Computed values

Task: estimate the mBJ result for YNbO4 in Cmmm.
Answer: conduction-band effective mass 1.03 m0

Q: What does DFT-PBE give for TiSiC₂ in No. 186 (ε_[11̄00] = -1.5%, uniaxial)?
A: The lattice constant a is 3.203 Å, the lattice constant c is 10.47 Å, the density is 3.534 g cm⁻³, the average nearest-neighbour interatomic distance is 1.919 Å, the distance from carbon to the closest atom in its first coordination shell is 1.887 Å and the longest center-to-vertex distance in the C coordination polyhedron is 2.121 Å.

Task: estimate the DFT-PBE result for FeNi₂B₃ in No. 12 (+2.25% shear deformation between [100] and [010]).
Answer: net spin moment 0.12 μ_B/atom

Task: estimate the WC result for ZnPt in P213.
Answer: computed band gap 0.00 eV

Task: estimate the DFT (LDA) result for eta2-AlCu in C2/m (+2.4% uniaxial strain along [001]).
Answer: lattice constant a 11.86 Å, unit-cell edge length b 3.990 Å, lattice constant c 6.930 Å, density 5.632 g cm⁻³, average nearest-neighbour interatomic distance 2.427 Å and distance from copper to the closest atom in its first coordination shell 2.348 Å
In the lab, unstrained AlCu (η, C2/m) shows a density of 5.31 g/cm³.

Task: estimate the LDA (VWN)+SOC result for LiHgP in No. 216 ((111) in-plane biaxial strain of +2%) (remark: doubtful: the gap is so narrow that the bands may be crossed or inverted).
Answer: computed direct band gap 0.021 eV

Q: What does DFT-PBE give for Co2Si-type Ni₂Ge ((001) in-plane biaxial strain of -2.25%)?
A: The volume is 11.8 Å3/atom.

Task: estimate the MACE-MPA-0+D3(BJ) (machine-learned potential) result for ZrTiS₄ in No. 164 ((0001) in-plane biaxial strain of -1.2%).
Answer: wavenumber of the lowest-lying optical phonon at the Brillouin zone centre (negative if imaginary) 27.24 cm⁻¹

Task: estimate the r²SCAN+rVV10 result for PbSnSSe in No. 187 (P = 0.5 GPa).
Answer: volume 34.3 Å3/atom

Task: estimate the revPBE result for tetragonal La₄Ni₃O₁₀ (remark: doubtful).
Answer: largest atomic spin magnetic moment 0.310 Bohr magnetons

Q: What does DFT-r2SCAN give for Ca₃BN₂Br₃ in No. 155 ((0001) in-plane biaxial strain of +2%)?
A: The conduction-band effective mass is 0.40 m0.

Q: What does SCAN give for TaNbN₂ in No. 25?
A: The mean density of states in a window of roughly ±0.2 eV centred on EF is 0.044 states/eV per atom.

Q: What does HSE06@PBE give for Mg₂CdZnS₄ in No. 121 ((001) in-plane biaxial strain of +2.4%)?
A: The computed direct band gap is 3.118 eV.

Q: What does WC give for AsTaO₄ in No. 65 (input structure: Cmmm, No. 65)?
A: The computed direct band gap is 1.221 eV.

Q: What does DFT-PBE give for an atomically thin sheet of Cu₂MnBr₆?
A: The net spin moment is 0.33 μ_B/atom.

Task: estimate the DFT (LDA) result for InGaAl₂P₄ in No. 8.
Answer: volume 21.1 Å3/atom

Q: What does DFT-PBEsol give for PbRuO₃ in No. 221?
A: The mean density of states in a window of roughly ±0.2 eV centred on EF is 0.648 states/eV per atom, the near-EF spin polarization is -0.36 % and the largest atomic spin magnetic moment is 0.832 Bohr magnetons.

Q: What does TPSS give for cubic pyrochlore Cd₂Nb₂O₇ (remark: doubtful)?
A: The directional harmonic mean hole mass ⟨1/mh*⟩⁻¹ is 1.566 m0.

Q: What does GLLB-SC give for monoclinic HfO2 in P21/c?
A: The conduction-band effective mass is 1.42 m0.

Q: What does r²SCAN+rVV10 give for CdZnO2 in P4/mmm (at 1 GPa)?
A: The mean density of states in a window of roughly ±0.2 eV centred on EF is 0.068 states/eV per atom.

Q: What does PET-MAD-S 1.6 (machine-learned potential) give for beta-SnTe?
A: The vL (polycrystal) is 3.210 km s⁻¹, the S-wave velocity of the polycrystalline material is 1.788 km s⁻¹ and the Debye temperature (elastic) is 185.7 K.
Experimentally, SnTe (Fm-3m) has a longitudinal speed of sound of 3005 m/s, a transverse speed of sound of 1750 m/s (ultrasonic pulse echo) and a Debye temperature of 140 K (cubic).

Task: estimate the PET-OMAD-S (machine-learned potential) result for AgY₂Ge₂ in No. 127 ((100) in-plane biaxial strain of -1%).
Answer: strain energy per atom 1.771 meV atom⁻¹ and direction-averaged in-plane stress σip (positive for tension) -1.328 GPa

Task: estimate the revPBE result for VW in No. 65 ((001) in-plane biaxial strain of -2%).
Answer: volume 14.8 Å3/atom

Task: estimate the LDA (VWN) result for EuCd2As2 in P-3m1.
Answer: net spin moment 1.39 μ_B/atom
Experimentally, it has a saturation moment per atom of 1.4 μB (trigonal layered, 4 K, magnetometry).